Simulation summary

crystal; symmetry; system; theory; remark; result; expt.
Au₉HgSn₂; C2; +2% biaxial strain in the (001) plane; GGA-PBE; -; atomic volume 19.6 Å^3/atom; -
FeSe; Cmme; at 1 GPa; r²SCAN; -; "DOS near E_F (about ±0.4 eV) 0.402 states/eV per atom; largest local magnetic moment (spin contribution) 2.629 Bohr magnetons"; -
C₅Ti₄W; R3̄m; +2% uniaxial strain along [0001]; GGA-PBEsol; -; "DOS near E_F (about ±0.2 eV) 0.225 states/eV per atom; strain energy E_s 5.555 meV atom⁻¹; σ (uniaxial, tension positive) 9.173 GPa"; -
AsBr₃Ca₃; Pm3̄m; on the lattice of Ca3AsCl3; GGA-PBEsol; -; "mean nearest-neighbor separation 2.846 Å; avg. NN distance at the Br site (4 neighbors) 2.846 Å"; -
BiKO₆Sn₂; Amm2; -2% uniaxial strain along [010]; SevenNet-0+D3(BJ) (machine-learned potential); -; "strain energy E_s 3.118 meV atom⁻¹; σ (uniaxial, tension positive) -3.584 GPa"; -
Hf2ZrTiN4Br4; -; sheet, +2.25% biaxial strain in its plane; GGA-PBE; -; calculated minimum direct band gap 1.258 eV; -
Bi₂Mg₂Yb; P3̄m1; +1.2% biaxial strain in the (0001) plane; HSE; 4f levels left out; calculated minimum direct band gap 0.749 eV; unstrained Bi2Mg2Yb (P-3m1): band gap 0.2 eV (powder, thermal gap from Arrhenius fit of intrinsic resistivity)
Ge₃Ir₄Ni₄Si₅; Pm; +5.4% shear strain between [100] and [001]; GGA-PBE; -; DOS near E_F (about ±0.4 eV) 0.343 states/eV per atom; -